MgHfN2 (space group R-3m) was studied in r2SCAN+rVV10, where its shear modulus of elasticity equals 148 GPa and its modulus of elasticity equals 356 GPa. A (310) slab of Mo3Zn2N (space group P4132) was studied in r2SCAN, where its surface energy per unit area equals 2.30 J/m2. Within r2SCAN, zircon-type samarium vanadate is found to have a shear modulus of elasticity of 47 GPa and a modulus of elasticity of 127 GPa. Within r2SCAN, LaPr3PdCu3 (space group Pmm2) is found to have a bulk modulus K of 59 GPa. Within HSE06, ordered MoSe0.5S1.5 (space group P3m1) is found to have a computed energy band gap of 1.30 eV. Experiment gives MoSe0.5S1.5 (alloy, P63/mmc) an optical gap of 1.79 eV (1 layer, photoluminescence). zircon-type calcium chromate was studied in HSE06+D3, where its cell volume per atom equals 13.3 Å3/atom. When CaCrO4 (I41/amd) is measured, the volume is 13.89 Å³/atom (diffraction). wurtzite zinc sulphide (space group P63mc) was studied in a thermal average over PBEsol's bands (fitted to HSE06's), where its electron conductivity mass m*_c from the HSE06 band structure equals 0.208 m0. Sr4Cu2O7 (space group P21/c) was studied in r2SCAN+rVV10, where its ΔE_f equals -2.26 eV per atom. Within r2SCAN+rVV10, Ca4MnTe5 (space group I-4) is found to have a cell volume per atom of 40.9 Å3/atom. Ga4GeBi2Te (space group I-42m) was studied in r2SCAN+rVV10, where its ρ equals 6.47 g/cc, its cohesive energy (E_coh) equals 3.06 eV per atom and its density of states at the Fermi level equals 0.00 per eV per atom. Within r2SCAN, Li2AgIn (space group F-43m) is found to have an absolute reflectance anisotropy between polarizations at 350 nm of 0 points. ZnInSbSe (space group R3m) was studied in r2SCAN+rVV10, where its ρ equals 5.47 g/cc, its signed distance to the hull of all other phases (positive above) equals 137 meV per atom, its cohesive energy (E_coh) equals 2.82 eV per atom and its density of states at the Fermi level equals 0.01 per eV per atom.